First-principles data

crystal, symmetry, case, functional, remark, result, experimental value
SrAl2TiO6, R32, on the lattice of SrAl2ZrO6, optB88-vdW, -, harmonic mean of the directional hole effective masses 1.375 m_e, -
hexagonal ZnTe, P6₃mc, -3% equibiaxial strain in (112̄0), TASK, -, harmonic mean of the directional hole effective masses 0.301 m_e, unstrained ZnTe (phase not stated): hole mass = 0.6 m_e (weighted average)
C₁₀H₆F₆N₂O₂, P1̄, under 2 GPa pressure, r2SCAN+D3(BJ), -, harmonic mean of the directional hole effective masses 3.323 m_e, -
C₅H₅NO₃, P1̄, -, optPBE-vdW, doubtful, harmonic mean of the directional hole effective masses 5.056 m_e, -
MgZn₃Se₄, P4̄3m, -, LDA, -, harmonic mean of the directional hole effective masses 0.273 m_e; GH 23.60 GPa; VRH Young's modulus 62.83 GPa; single-crystal elastic constant C11 82.19 GPa; single-crystal elastic constant C12 51.82 GPa, -
Ba2BiTaO6, C2/m, +1.5% biaxial strain in the (010) plane, HLE16, doubtful, harmonic mean of the directional hole effective masses 0.478 m_e, -
AgGaSe₂O₈, C2/m, "+3.6% uniaxial deformation along [001], cell otherwise fixed", r²SCAN, doubtful, harmonic mean of the directional hole effective masses 4.471 m_e, -
NaLi₃Nb₄O₁₂, Im3̄m, -, HSE, doubtful, harmonic mean of the directional hole effective masses 1.495 m_e, -
AuNCO, Cmcm, -, MS0, doubtful, harmonic mean of the directional hole effective masses 0.446 m_e, -
perovskite YCrO₃, -, +0.8% axial strain in the [100] direction, GGA-PBEsol, not the ground state, harmonic mean of the directional hole effective masses 2.191 m_e; highest spin moment of any atom 2.729 μ_B; strain-induced change in total energy 0.439 meV per atom; uniaxial stress (tension positive) 1.800 GPa, "YCrO3 (Pnma): ordered moment = 2.45 μB (for Cr, at 12 K, by neutron diffraction, on a powder)"
LaTaO₄, Pbca, -1.2% equibiaxial strain in (001), GGA-PBEsol, -, harmonic mean of the directional hole effective masses 0.910 m_e; strain-induced change in total energy 4.304 meV per atom; mean in-plane normal stress in the tension-positive convention -4.158 GPa, -
Ba5Bi2OSe, P4/mmm, -, TASK, -, harmonic mean of the directional hole effective masses 0.327 m_e, -
SiO₂, P6₃22, -2.4% axial strain in the [0001] direction, TASK, doubtful, harmonic mean of the directional hole effective masses 1.609 m_e, -
C₁₈H₁₂N₄, P1̄, under 2 GPa pressure, HISS, doubtful, harmonic mean of the directional hole effective masses 0.595 m_e, -
Ge2TiSnO6, Fm-3m, -, mBJ, doubtful, harmonic mean of the directional hole effective masses 1.367 m_e, -
YAlCl₆, C2, -, v2-sregTM, doubtful, harmonic mean of the directional hole effective masses 2.045 m_e, -